Simulation summary

Compound; Space group; System; measured; Method; Remark; Result
YBi22MoAs8Se24; P1; -; -; r²SCAN+rVV10; -; net spin moment 0.05 Bohr magnetons per atom
Sc5Sb2Te2; Cmce; -; -; r²SCAN+rVV10; -; "ρ 5.70 g cm⁻³; energy above the convex hull of competing phases 83 meV/atom; cohesive energy (E_coh) 4.62 eV/atom; total density of states (TDOS) at EF 0.84 per eV per atom"
LiCd2AlTe4; Pmn21; (110) surface; -; r²SCAN+rVV10; -; "IE (semilocal DFT) 5.59 eV; semilocal electron affinity χ = E_vac − EC 3.33 eV"
Ta9Sn2C6 (tantalum tin carbide); Cm, No. 8; ISPIN = 1; -; r²SCAN; -; formation energy from the elements -0.48 eV/atom
TiO2-II; Pbcn; -; "TiO2 (phase not stated): shear modulus 111 GPa; TiO2 (tetragonal): Young's modulus 287 GPa (polycrystal, 293 K)"; r²SCAN+U; -; "modulus of rigidity 98 GPa; tensile modulus 258 GPa"
WTaTiZrN5; R3m, No. 160; -; -; r²SCAN; -; formation energy from the elements -1.16 eV/atom
Sn4Ga3In3CdHg3P14; C2, No. 5; -; -; r²SCAN+rVV10; -; "ρ 5.38 g cm⁻³; energy above the convex hull of competing phases 30 meV/atom; cohesive energy (E_coh) 3.20 eV/atom"
MgLaNTe; R3m, No. 160; -; -; HSE06+D3; -; calculated band gap Eg 3.03 eV
intermetallic CaPd9Hg2; I4/mmm, No. 139; (116) surface plane; -; r²SCAN; -; vacuum work function 4.48 eV
Ni4Rh; I4/m; (231) surface; -; r²SCAN; -; vacuum work function 4.62 eV
Pt2In3; P3m1; -; -; r²SCAN; -; bulk modulus B0 124 GPa
Cs3Sc7S12; P31m; -; -; r²SCAN+rVV10; -; net spin moment 0.00 Bohr magnetons per atom
XeF8Te; R-3, No. 148; (11-20) surface plane; -; r²SCAN+rVV10; -; surface formation energy 0.05 J/m2
intermetallic Ru2TiAl; P4/mmm, No. 123; -; -; r²SCAN; -; "ρ 8.33 g cm⁻³; energy above the convex hull of competing phases -1 meV/atom; cohesive energy (E_coh) 6.04 eV/atom; total density of states (TDOS) at EF 0.58 per eV per atom"
intermetallic CaPd6Ag; P63/mmc, No. 194; carbon at an interstitial site; -; r²SCAN; -; "Eb of one added C atom -0.12 eV; lattice volume expansion due to a single carbon interstitial 8.1 Å3; total magnetic moment of the cell with one extra C atom relative to the pristine cell 0.00 μ_B"
TiTa3Si2 (titanium tantalum silicide); Cmmm, No. 65; (311) surface plane; -; r²SCAN; -; surface formation energy 2.66 J/m2
MgIn2Se4; I-4; -; -; HSE; -; "calculated direct gap Eg^dir 2.30 eV; calculated band gap with SOC 2.16 eV"
In2SiF6; Fm-3m, No. 225; -; -; r²SCAN; -; net spin moment 0.00 Bohr magnetons per atom
FeNiB2; Amm2; (111) surface, slab: large; -; r²SCAN; -; "ΔE_H* (r2SCAN) -0.48 eV; ΔE_Cl* (r2SCAN) -0.88 eV; r2SCAN adsorption energy of H relative to that of Cl 0.40 eV"
intermetallic Co5Ni3; Cmmm, No. 65; -; -; r²SCAN; -; "modulus of rigidity 75 GPa; tensile modulus 201 GPa"
SrCa3Mn8O16; Pm; -; -; HSEsol; -; calculated band gap Eg 3.10 eV
Cs2TaO2ClF4; Cmc21, No. 36; -; -; derived from HSE06, and from the study of self-trapping (r²SCAN+rVV10, with the carrier's self-interaction removed), with any spin-orbit correction; -; calculated separation of the self-trapped hole level from the CBM (any SOC correction included in the gap) 2.15 eV
InPb2Te2I; Cmcm, No. 63; (021) surface plane; -; r²SCAN+rVV10; -; surface formation energy 0.30 J/m2
rutile-type zinc fluoride; -; -; volume 11.55 Å³/atom (diffraction); r²SCAN+rVV10; -; average volume per atom 11.4 A^3/atom
FeCoGe2; P21; -; -; r²SCAN; -; bulk modulus B0 143 GPa
BiReO5 (bismuth rhenium oxide); P-1, No. 2; -; -; r²SCAN+rVV10; -; formation energy from the elements -1.62 eV/atom
Mg5Sb4O15; P1; (1-11) surface; -; r²SCAN; may be polar; surface formation energy 1.49 J/m2
GaAg2BSe4; I-4, No. 82; (110) surface plane; -; r²SCAN; -; surface formation energy 0.55 J/m2
MoZn2Mg12CuTe16; I-42m, No. 121; -; -; r²SCAN+rVV10; the magnetic order is undecided; net spin moment 0.09 Bohr magnetons per atom
LiMgTiSbO6; R3; -; -; HSE; -; calculated direct gap Eg^dir 4.98 eV
Na2GeO3 (sodium germanate); C2/m, No. 12; -; Na2GeO3 (Cmc21): density 3.31 g/cm³ (295 K); r²SCAN; -; "ρ 4.43 g cm⁻³; energy above the convex hull of competing phases 66 meV/atom; cohesive energy (E_coh) 4.31 eV/atom"
Sr18Ni9O35 (strontium nickel oxide); Immm, No. 71; -; -; r²SCAN; -; formation energy from the elements -2.22 eV/atom